Simulation summary

Task: estimate the r²SCAN result for Fe$_{5}$Ir in Amm2 (+0.75% shear strain between [100] and [001]).
Answer: density of states within about 0.2 eV of the Fermi energy 1.127 states/eV per atom and spin polarization around the Fermi energy -43.05 %

Task: estimate the GGA-PBEsol result for ScNaS$_{2}$O$_{8}$ in C2/m (remark: doubtful).
Answer: hole effective mass (harmonic mean over directions) 3.141 m_e

Task: estimate the TASK result for PtN$_{2}$O$_{2}$ in R-3m (+2.4% uniaxial strain along [1-100]).
Answer: strong-absorption onset (α = 10 μm⁻¹) 2.661 eV, power reflection coefficient at 589 nm 18.94 %, refractive index n (λ = 589 nm) 2.541, 589 nm extinction coefficient 0.000, refractive index n (λ = 193 nm) 1.587 and 193 nm extinction coefficient 0.696

Task: estimate the RS-DDH result for C$_{6}$H$_{18}$Cl$_{4}$P$_{2}$Si in P2$_{1}$/c (at 2 GPa).
Answer: calculated E$_{g}$^dir 7.030 eV

Q: What does r²SCAN give for Ti$_{2}$VNi$_{3}$ in R-3m (on the lattice of Zr2VNi3)?
A: The density of states within about 0.2 eV of the Fermi energy is 1.387 states/eV per atom.

Q: What does r²SCAN give for Lu4AsTe3 in Cmmm (at 0.5 GPa)?
A: The mean atomic volume is 26.3 A^3/atom.

Task: estimate the HISS result for MoPt2Cd in P4/mmm (on the lattice of CrPt2Cd).
Answer: density of states within about 0.4 eV of the Fermi energy 0.465 states/eV per atom

Task: estimate the optPBE-vdW result for BaIn6Sn2 in P4/mmm.
Answer: calculated bandgap energy 0.00 eV

Task: estimate the r2SCAN+rVV10 result for ScIn3C3 in P63/mmc.
Answer: calculated bandgap energy 0.63 eV

Task: estimate the r2SCAN+D3(BJ) result for C$_{10}$H$_{16}$N$_{2}$O$_{2}$ in P-1 (at 1 GPa).
Answer: mean atomic volume 7.5 A^3/atom
When C10H16N2O2 (P-1) at ambient pressure is measured, the volume is 8.25 Å³/atom (150 K, diffraction).

Q: What does MACE-MPA-0 (machine-learned potential) give for LaNi in Cmcm?
A: The mean atomic volume is 23.1 A^3/atom.

Q: What does PET-OMAD-S (machine-learned potential) give for MgTaCu4 in F-43m?
A: The mean atomic volume is 13.4 A^3/atom.